First-principles data

yttrium tantalate (No. 115), external pressure of 6 GPa
functional: PBE
atomic volume: 11.3 A^3/atom
measured: YTaO4 (P2/c) at ambient pressure: volume 12.22 Å³/atom (diffraction)

ordered Hf₀.₅Ti₀.₅O₂ (No. 14), uniaxial strain ∥ [100]: +1%
functional: PBEsol
atomic volume: 11.4 A^3/atom

GdAuAsSb (No. 129)
functional: PBE+U
atomic volume: 23.0 A^3/atom

In₂AlPSb₂ (No. 8), biaxially strained by -0.8% in the (001) plane
functional: PBE
atomic volume: 30.2 A^3/atom

CsVBr3 (P63/mmc), +1.5% biaxial strain in the (10-10) plane
functional: SevenNet-l3i5 (machine-learned potential)
remark: not the ground state
atomic volume: 35.0 A^3/atom
measured: unstrained CsVBr3 (P63/mmc): volume 31.36 Å³/atom (diffraction)

ZrMoO₅ (No. 107)
functional: PBEsol
atomic volume: 19.1 A^3/atom

HfNb₃N₄ (No. 25)
functional: PET-OMat-S (machine-learned potential)
atomic volume: 11.1 A^3/atom

beta-HGaO₂, biaxially strained by +1% in the (001) plane
functional: r2SCAN
atomic volume: 8.0 A^3/atom
measured: unstrained HGaO2 (Pnma): volume 8.21 Å³/atom (303 K, diffraction)

Sb (Pm-3m), started as P21/m
functional: PBEsol+D3(BJ)
atomic volume: 27.3 A^3/atom
measured: volume 31.55 Å³/atom (diffraction)

ZrPtP₂Cl₂ (No. 6)
functional: SevenNet-l3i5+D3(BJ) (machine-learned potential)
remark: doubtful: it relaxed to a cell whose proportions differ from the given one's by over 8%
atomic volume: 20.4 A^3/atom

tungsten ditelluride (No. 205)
functional: AM05
atomic volume: 23.9 A^3/atom

NaBaHfBiO6 (F-43m), -1.5% uniaxial strain along [110]
functional: CHGNet 0.3.0 (machine-learned potential)
atomic volume: 14.8 A^3/atom

B1 lead selenide, external pressure of 0.5 GPa
functional: SevenNet-0 (machine-learned potential)
atomic volume: 29.8 A^3/atom
measured: PbSe (Fm-3m) at ambient pressure: volume 28.45 Å³/atom (120 K, diffraction)

ordered Rb₀.₅Na₀.₅HO (No. 6), uniaxial strain ∥ [001]: -2%
functional: PBEsol
atomic volume: 15.4 A^3/atom

Hf₄CdSnC₂ (No. 187)
functional: SevenNet-l3i5 (machine-learned potential)
atomic volume: 17.8 A^3/atom

V6PtPd (Pm-3), -0.75% biaxial strain in the (001) plane
functional: MACE-MPA-0 (machine-learned potential)
atomic volume: 13.7 A^3/atom